Computed values

compound & symmetry & system & method & result & experiment \\
\hline
HfGeS4 & C2/m & - & Meep, on r2SCAN with the gap of HSE06 & extinction ratio of the wire-grid polariser at a wavelength of 193 nm 35.9 dB; TM transmittance of the wire-grid polarizer at 193 nm 23 % & - \\
nitrosyl hexafluorophosphate & No. 1 & - & HSE & theoretical VBM–CBM gap 4.8 eV & - \\
alpha-La$_2$O$_9$W$_2$ & - & - & r²SCAN & V/N 13 Å^3/atom & volume = 13.37 Å³/atom (293 K, diffraction) \\
Lu2TlC & P63/mmc & - & r²SCAN & E$_f$ -0.6 eV/atom & - \\
SiP & P42/m & (120) surface & r²SCAN & surface energy σ 0.6 J m-2 & - \\
Cs2SnTe3 & P-1 & - & HSE & theoretical E$_g$ (direct) 1.99 eV; theoretical SOC-corrected band gap 1.78 eV; density 4.20 g/cc; energy above the lowest-energy combination of other phases -12 meV/atom & - \\
O$_{10}$Sn$_3$Zn$_4$ & No. 2 & - & r²SCAN & magnetization M 0.0 μ_B/atom & - \\
HfMg$_2$N$_4$Ti & No. 166 & - & r²SCAN & E$_f$ -1.6 eV/atom & - \\
ordered InAs$_{0.5}$P$_{0.5}$ & No. 115 & temperature: 300, mass of: P, mass: 14.0 & Boltzmann equation in r2SCAN+rVV10, with P's mass set to 14 & share of κ$_{lat}$ due to interband phonon tunnelling at 300 K (r2SCAN, Boltzmann equation, mass substitution on one element) 0.00 %; four-phonon contribution to the total scattering rate of heat-carrying phonons at 300 K with one element's mass modified (BTE, r2SCAN) 25.0 %; mean free path above which phonons carry half of the heat at 300 K (Boltzmann transport equation, r²SCAN, altered mass for one element) 681.8 nm; r2SCAN phonon thermal conductivity in the a direction at 300 K from Boltzmann transport theory with one element's mass artificially altered 33.09 W/mK; b-axis lattice thermal conductivity at 300 K (BTE, r2SCAN) with the atomic mass of one element changed 33.09 W/mK; c-axis lattice thermal conductivity at 300 K from the Boltzmann transport equation in r2SCAN with the atomic mass of one element altered 30.24 W/mK & - \\
Ti2V2W3Zn & P4/mmm & - & DFT-LDA & theoretical VBM–CBM gap 0.0 eV & - \\
Cu$_2$O$_2$Pb & No. 15 & temperature: 600, bands: hse06, carriers: electrons, doping: 19 & strained cells' stresses (r2SCAN+U) & AMSET input longitudinal modulus 83 GPa & - \\
Fe$_2$SbSn$_3$ & No. 42 & - & r²SCAN & V/N 20 Å^3/atom & - \\
Au$_3$Mg$_4$Pd & No. 229 & - & r²SCAN & E$_f$ -0.6 eV/atom & - \\
AsFLa & No. 64 & (111) surface & r²SCAN & surface energy σ 0.5 J m-2 & - \\
MoO$_4$Zn$_3$ & No. 115 & - & r2SCAN+U & theoretical VBM–CBM gap 0.5 eV & - \\
Mo$_3$N$_4$ & No. 58 & - & r²SCAN & compression modulus 274 GPa & - \\
Rh3Sn2Bi & P6/mmm & - & r²SCAN & compression modulus 142 GPa & - \\
Zn6GeO8 & P-42m & - & HSE & theoretical VBM–CBM gap 3.0 eV & - \\
monoclinic CsRbHfO3 & P2_1/m & temperature: 300 & Boltzmann equation in the hybrid HSE06 & average lattice thermal conductivity at 300 K (HSE06) 1.21 W/mK; HSE06-BTE phonon thermal conductivity at 300 K, minimised over all directions 0.67 W/mK; ratio of κ$_L$ along the most conductive direction to that along the least conductive at 300 K (Boltzmann transport, HSE06) 3.20; average phonon linewidth-to-frequency ratio at 300 K from the Boltzmann transport equation with HSE06 4.70 %; fractional contribution of the wave-like channel to κ$_{ph}$ at T = 300 K (BTE, HSE06 force constants) 17.00 % & - \\
Pb2MgWO6 & Pnma & - & DD-RSH-CAM with spin-orbit coupling & theoretical VBM–CBM gap 4.0 eV & - \\
Be$_2$Ge$_5$N$_8$ & No. 62 & - & r²SCAN & compression modulus 169 GPa & - \\
Mo$_6$W & No. 166 & (10$\bar{1}$1) surface & r2SCAN+D4 & work function φ 4.0 eV & - \\
CoPt$_2$ & No. 139 & - & r²SCAN & shear modulus of elasticity 99 GPa; Young's modulus E 261 GPa & - \\
B2 MnNi & Pm-3m & - & r²SCAN & largest local moment 3.78 μ_B; saturation magnetic polarisation J$_s$ 2.25 T; Fermi-level spin polarization magnitude 39 %; energy of the lowest non-ferromagnetic order relative to the ferromagnetic state 141 meV per magnetic atom & - \\